r²SCAN gives the (10-10) facet of hexagonal Bi2MnSc6 in P-62m an E_surf of 0.97 J m-2.

r²SCAN+rVV10 predicts that monoclinic InCdLiSe3 in Cm has a formation energy of -0.92 eV/atom.

G₀W₀@r²SCAN gives orthorhombic Al2MgGeN4 in Pmn2_1 a theoretical E_g,dir − E_g (G0W0, no excitonic effects) of 0.00 eV.

HSE06 predicts that Bi2Ga4O9 in Pbam has a theoretical E_g^dir of 4.28 eV. When it is measured, the band gap is 2.75 eV (powder).